{"compound": "AgPb3O6", "space_group": "C2/m", "method": "DFT (r2SCAN)", "calculated electronic band gap [eV]": 0.00}
{"compound": "Ra2AcSbO6", "space_group": "R-3", "method": "r2SCANh", "calculated electronic band gap [eV]": 5.12}
{"compound": "Ba2Mg3As2Te2", "space_group": "P2/m", "method": "G0W0 with spin-orbit coupling", "calculated electronic band gap [eV]": 2.42}
{"compound": "URu2Si2", "space_group": "I4/mmm", "system": "no spin", "method": "DFT (r2SCAN)", "calculated electronic band gap [eV]": 0.00, "experiment": "URu2Si2 (I4/mmm): band gap = 0 eV (a metal, no gap)"}
{"compound": "GaSiSe", "space_group": "R-3m", "method": "r2SCAN+rVV10", "calculated electronic band gap [eV]": 1.16}
{"compound": "MgHfF6", "space_group": "P42/m", "method": "hybrid DFT (HSE06)", "calculated electronic band gap [eV]": 9.42}
{"compound": "NaNbSe2", "space_group": "P63/mmc", "method": "r2SCAN+rVV10", "calculated electronic band gap [eV]": 0.69}
{"compound": "LiNdS2", "space_group": "Pm", "method": "hybrid DFT (HSE06)", "remark": "4f levels left out", "calculated electronic band gap [eV]": 0.83}
{"compound": "monoclinic hafnium oxide", "method": "r2SCANh", "calculated electronic band gap [eV]": 5.49, "experiment": "band gap = 5.7 eV (monoclinic)"}
{"compound": "In3O4F", "space_group": "C2/m", "method": "an optimally tuned hybrid with spin-orbit coupling", "calculated electronic band gap [eV]": 2.83}
{"compound": "Co2O2(SO4)·3H2O", "space_group": "P-1", "method": "r2SCAN+rVV10", "calculated electronic band gap [eV]": 1.93}
{"compound": "ellisite (Tl3AsS3)", "space_group": "R3m", "method": "an optimally tuned hybrid with spin-orbit coupling", "calculated electronic band gap [eV]": 1.76}